Computed values

- CsSrAs (Pnma): r²SCAN+rVV10 magnetization M 0.00 Bohr magnetons per atom
- Sc4Se4S (I4/m): r2SCAN solar absorptivity of a planar surface 65 %, daylight transmittance at a film thickness of 200 nm 10 %
- As3PS6 (P1): r²SCAN+D4 atomic volume 24.2 A^3/atom
- Zr4TlC3 (R-3m): phonons alone in PBEsol, at 300 K 300 K mean free path of conduction electrons 13.0 nm
- Li12Cu5Cl9 (Amm2): rev-vdW-DF2 calculated band gap 0.00 eV
- sodium sulfide (P-62m): r2SCAN dω/dP of the highest-frequency Γ-point mode 8.94 cm⁻¹ per GPa, mode Grüneisen parameter γ_i for the highest zone-centre optical mode 1.17, pressure slope dν/dP of the highest-wavenumber Raman band 8.94 cm⁻¹ per GPa, minimum Grüneisen parameter of zone-center modes above 50 cm⁻¹ 0.77, bulk modulus from hydrostatic compression 33 GPa, ω_max(Γ) without LO-TO splitting 256 1/cm
- Ta2O4ICl (Amm2): r²SCAN+rVV10 magnetization M 0.00 Bohr magnetons per atom
- Y4N2S3 (P-3m1): r²SCAN+rVV10 magnetization M 0.00 Bohr magnetons per atom
- LiBaSn2 (Cmcm): PBEsol line resistivity at 8 nm linewidth and 300 K (square cross-section) 71.1 μΩ-cm
- orthorhombic tin selenide (Pnma): vdW-DF-cx theoretical density 6.26 g/cm³, E_hull (compound itself excluded from the hull) -88 meV atom⁻¹; vs observed: density = 6.18 g/cm³ (theoretical (fully dense) density)
- B11 TiAg: r2SCAN ΔE_f -0.05 eV per atom; vs observed: formation enthalpy = -3.199 kJ/mol (powder, direct synthesis calorimetry)
- bismuth oxide (C2/m): r2SCAN atomic volume 16.5 A^3/atom; vs observed: Bi2O3 (P-421c): volume = 16.91 Å³/atom (diffraction)